Simulation summary

MnP-type nickel monosilicide, +2% [100] uniaxial strain by HSE12 -> calculated E_gap 0.0 eV [lab value: unstrained NiSi (Pnma): band gap = 0 eV (a metal, no gap)]
BaTiN2 [P4/nmm] by r²SCAN (remark: without LO-TO splitting) -> highest-frequency Γ mode without LO–TO splitting 798 cm-1